Q: What does MS0 give for MgV₄Co₅ (space group #123)?
A: The density of states within about 0.2 eV of the Fermi level is 0.469 states/eV per atom, the spin polarisation near the Fermi level is 59.53 % and the largest spin moment on one atom is 1.493 μB.

Q: What does PBEsol give for SnPb₂TeO₄Br₂ (space group #38)?
A: The mean electron effective mass is 0.32 electron masses.

Q: What does r²SCAN+D3(BJ) give for C3H6N8O6 (space group P-1)?
A: The volume is 9.8 Å³ per atom.
As measured, it has a volume of 10.13 Å³/atom (298 K, diffraction).

Q: What does PET-OMat-S (machine-learned potential) give for CoNi₅ (space group #12) (-2% biaxial strain in the (001) plane)?
A: The energy relative to the unstrained cell is 12.31 meV/atom and the mean in-plane stress, positive in tension is -9.557 GPa.

Q: What does SCAN give for BiSbSe₃ (space group #12)?
A: The mean electron effective mass is 0.20 electron masses.

Q: What does PBEsol give for Co4Pt3Mn2 (space group C2/m)?
A: The shortest distance from Pt to its first shell of neighbours is 2.565 Å and the longest distance from Pt to its first shell of neighbours is 2.701 Å.

Task: estimate the HSE06+D3 result for ZrSn₂S₄Se₂ (space group #8) (+2.4% uniaxial strain along [010]).
Answer: calculated smallest direct gap 1.761 eV, energy relative to the unstrained cell 5.066 meV/atom and uniaxial stress, positive in tension 2.582 GPa

Task: estimate the r²SCAN result for Cs₂LiYI₆ (space group #225) (+2% uniaxial strain along [110]) (remark: doubtful).
Answer: hole mass (harmonic mean over directions) 0.942 m_e

Q: What does PBEsol give for C15 PuPt₂?
A: The volume is 18.2 Å³ per atom.
When it is measured, the volume is 18.53 Å³/atom (diffraction).

Task: estimate the LDA result for Ti6NbAl5 (space group P2/m) (+1.5% shear strain between [100] and [010]).
Answer: density of states within about 0.4 eV of the Fermi level 0.862 states/eV per atom

Q: What does PBEsol give for Li₃NbS₂Se₂ (space group #9) (Cc order with 67% unlike pairs)?
A: The mean electron effective mass is 1.70 electron masses.

Q: What does HISS give for MgCrCo2B4 (space group Pmmm)?
A: The volume is 8.6 Å³ per atom.

Task: estimate the SevenNet-l3i5 (machine-learned potential) result for InAlPBi (space group #156) (on the lattice of InAlPSb).
Answer: elastic constant C44 14.87 GPa, Poisson's ratio (Hill average) 0.360, longitudinal speed of sound in a polycrystal 3.738 km/s, transverse speed of sound in a polycrystal 1.749 km/s and elastic Debye temperature 191.8 K

Task: estimate the r²SCAN0 result for tetragonal perovskite SrSnO₃ (at 1.5 GPa).
Answer: calculated band gap 4.87 eV
When SrSnO3 (Pnma) at ambient pressure is measured, the optical gap is 4.1 eV (roughly, an indirect gap, at an unstated temperature).

Task: estimate the GW (G₀W₀@HSE06) result for PbZrO₃ (space group #38).
Answer: calculated band gap 4.02 eV

Q: What does HISS give for BaCr₂O₅ (space group #59) (+4.5% uniaxial strain along [001])?
A: The calculated smallest direct gap is 3.849 eV.

Task: estimate the SevenNet-l3i5 (machine-learned potential) result for Pb₄BiSbBr₂ (space group #2).
Answer: bulk modulus 27 GPa

Q: What does r²SCAN give for NiPtAuZn (space group P4/mmm) (spins ferromagnetic)?
A: The lattice constant a is 3.951 Å, the lattice constant c is 7.270 Å, the density is 15.11 g/cm³ and the mean distance to the nearest neighbour is 2.656 Å.

Task: estimate the HSE06 result for InAl5As3P3 (space group P3m1).
Answer: formation energy -0.60 eV per atom

Q: What does HSEsol give for Sr₂CuWO₆ (space group #12)?
A: The largest spin moment on one atom is 0.764 μB.
When Sr2CuWO6 (I4/m) is measured, the ordered moment is 0.57 μB (for Cu, at 3 K, by neutron diffraction, on a powder).

Task: estimate the HSE06 result for CaMnSb₂ (space group #129) (+3% biaxial strain in the (001) plane) (remark: doubtful: the gap is so narrow that the bands may be crossed or inverted).
Answer: calculated smallest direct gap 0.592 eV

Q: What does r²SCAN+rVV10 give for C₂H₇N₃Se₂ (space group #2)?
A: The mean electron effective mass is 1.43 electron masses.

Q: What does MACE-MPA-0 (machine-learned potential) give for MgZrIrRh (space group #111)?
A: The lowest optical phonon at the zone centre (negative if imaginary) is 89.08 cm⁻¹.

Task: estimate the r²SCAN result for CoNi (space group #12).
Answer: formation energy -0.01 eV per atom